First-principles data

Formula & Space group & System & Functional & Remark & Result & experimental value \\
\hline
TaSiC2 & P3m1 & - & DFT (PBEsol) & - & formation energy per atom 0.10 eV/atom & - \\
tetragonal ordered ZnS$_{0.2}$Te$_{0.8}$ & No. 139 & - & PET-OMat-S (machine-learned potential) & - & min. optical phonon freq. at Γ (imag. as negative) -132.8 1/cm & - \\
Rb2VCrF8 & P2/c & - & PBE+U & - & lattice constant a 7.689 Å; unit-cell parameter b 6.528 Å; unit cell dimension c 10.88 Å; conventional unit-cell parameter β 135.0 degrees & - \\
trigonal copper gallium sulfide & No. 156 & -2% (0001) biaxial strain & PET-OMat-S (machine-learned potential) & - & strain-induced change in total energy 7.002 meV per atom; direction-averaged in-plane stress σ$_{ip}$ (positive for tension) -2.958 GPa & - \\
NaI & Fm-3m & +2.4% biaxial strain in the (001) plane & DFT (PBE) & - & strain-induced change in total energy 3.702 meV per atom; direction-averaged in-plane stress σ$_{ip}$ (positive for tension) 0.669 GPa & - \\
diamond-cubic germanium & - & - & DFT (PBE) & - & volume 23.9 Å^3/atom & volume 22.63 Å³/atom (diffraction) \\
monoclinic SnSSe & No. 7 & - & MACE-MPA-0 (machine-learned potential) & - & volume 31.0 Å^3/atom & - \\
rhombohedral scandium aluminate & No. 161 & [0001] axis strained uniaxially by -2.4% & WC & - & theoretical smallest direct gap 4.779 eV & - \\
Sn5SiGe6 & P3m1 & -1% biaxial strain in the (11-20) plane & DFT (PBEsol) & doubtful & strain-induced change in total energy 2.254 meV per atom & - \\
MoPtNi & Imm2 & -2% uniaxial strain along [001] & DFT (PBEsol) & - & volume 13.4 Å^3/atom & - \\
MgSnO2 & Imma & - & PBE+D3(BJ) & - & volume 16.4 Å^3/atom & - \\
trigonal CaMg$_{2}$Bi$_{2}$ & No. 164 & [1$\bar{1}$00] axis strained uniaxially by +1% & PBEsol+D3 & - & theoretical band gap E$_{g}$ 0.47 eV & - \\
monoclinic ordered CaW$_{0.5}$Mo$_{0.5}$O$_{4}$ & No. 5 & [010] axis strained uniaxially by -3.6% & PBE0@PBE & - & theoretical band gap E$_{g}$ 5.80 eV & - \\
trigonal ordered W$_{0.5}$Mo$_{0.5}$S$_{1.5}$Se$_{0.5}$ & No. 156 & +1% (0001) biaxial strain & PET-MAD-S 1.6+D3(BJ) (machine-learned potential) & - & volume 18.9 Å^3/atom & - \\
tetragonal RhCuAl$_{4}$ & No. 123 & - & PW91 & - & electronic density of states near the Fermi level (within about 0.2 eV) 0.454 states/eV per atom & - \\
tetragonal SrAu$_{2}$S$_{4}$ & No. 88 & - & HSE06@PBE & - & theoretical smallest direct gap 1.770 eV & - \\
monoclinic ordered Mg$_{0.25}$Cd$_{0.25}$Zn$_{0.5}$O & No. 6 & - & MACE-MPA-0 (machine-learned potential) & - & volume 13.4 Å^3/atom & - \\
trigonal H$_{2}$CoO$_{2}$ & No. 164 & -1.5% (0001) biaxial strain & rev-vdW-DF2 & - & volume 7.6 Å^3/atom & - \\
orthorhombic La$_{2}$Se$_{2}$HI & No. 25 & +2% (100) biaxial strain & GW (G₀W₀@PBE) & - & theoretical band gap E$_{g}$ 0.88 eV & - \\
GeSi4C4Sn & P3m1 & - & rev-vdW-DF2 & - & formation energy per atom -0.07 eV/atom & - \\
orthorhombic Li$_{2}$NiAs$_{2}$ & No. 63 & - & DFT-LDA & - & volume 15.6 Å^3/atom & - \\
monoclinic ordered Ge$_{0.75}$Si$_{1.25}$C & No. 6 & -1.2% (100) biaxial strain & r2SCAN meta-GGA & - & maximum first-shell Si–neighbour separation r$_{max}$ 2.472 Å; strain perpendicular to the (100) plane 0.983 % & - \\
rhombohedral zinc metasilicate & No. 155 & [0001] axis strained uniaxially by -1% & MACE-MPA-0 (machine-learned potential) & - & volume 9.1 Å^3/atom & unstrained ZnSiO3 (C2/c): volume 11.05 Å³/atom (diffraction) \\
monoclinic Si$_{4}$C$_{3}$Ge & No. 6 & +1% (001) biaxial strain & DFT-LDA & - & electronic density of states near the Fermi level (within about 0.2 eV) 0.122 states/eV per atom & - \\